Simulation summary

MACE-MPA-0 (machine-learned potential) run on Tl₃Cl₂I in P6̄m2, No. 187 finished: volume = 38.4 Å³ per atom
PET-OMat-S (machine-learned potential) run on tetragonal BaFe2As2 in I4/mmm finished: volume = 20.1 Å³ per atom [lab value: volume 20.43 Å³/atom (293 K, diffraction)]
PW91 run on rocksalt PbSe finished: volume = 29.9 Å³ per atom [lab value: volume 28.67 Å³/atom (298 K, diffraction)]
GGA-PBE run on Y3TaO7 in Cmcm finished: volume = 13.3 Å³ per atom [lab value: Y3TaO7 (C2221): volume 13.17 Å³/atom (diffraction)]
PET-OMAD-S (machine-learned potential) run on Mg₂PBr in R3m, No. 160 finished: volume = 26.9 Å³ per atom
PET-OMat-S+D3(BJ) (machine-learned potential) run on WSSe in P-3m1 finished: volume = 18.8 Å³ per atom
PET-OMat-S (machine-learned potential) run on TaPO₅ in C2/m, No. 12 finished: volume = 13.4 Å³ per atom [lab value: TaPO5 (P21/c): volume 14.08 Å³/atom (diffraction)]
GGA-PBEsol run on AlScN₂ in Pmmn, No. 59 finished: volume = 9.8 Å³ per atom
GGA-PBE run on Co₂Nb in I4₁/amd, No. 141 finished: volume = 12.7 Å³ per atom [lab value: Co2Nb (Fd-3m): volume 12.95 Å³/atom (diffraction)]
GGA-PBEsol run on W3ZrGeSi4 in Cm finished: volume = 14.8 Å³ per atom
GGA-PBE run on HfZrO4 in P-4m2 finished: volume = 11.4 Å³ per atom
MACE-MPA-0 (machine-learned potential) run on PtPd₂Cs₂Se₄ in Fmmm, No. 69 finished: volume = 30.6 Å³ per atom